wurtz-kesterite Li2ZnSnS4: theory against experiment

### Band gap
| source | value | notes |
|---|---|---|
| measured | 2.87 eV | powder, diffuse reflectance |
| HISS | 3.87 eV | calculated |
| DD-r2SCANH with spin-orbit coupling | 4.07 eV | calculated |
| r2SCANh | 3.41 eV | calculated |
| r2SCAN | 2.73 eV | calculated |
| HSE06@PBE | 3.33 eV | calculated |
| r2SCAN+rVV10 | 2.71 eV | calculated |
| DD-RSH-CAM with spin-orbit coupling | 4.21 eV | calculated |
| DD-RSH-CAM | 4.23 eV | calculated |
| HSE06 | 3.37 eV | calculated |
| PBEsol+U | 2.30 eV | calculated |
| PBEsol | 2.19 eV | calculated |
| TASK | 3.47 eV | calculated |
| WC | 2.18 eV | calculated |
| HSE06 with spin-orbit coupling | 3.35 eV | calculated |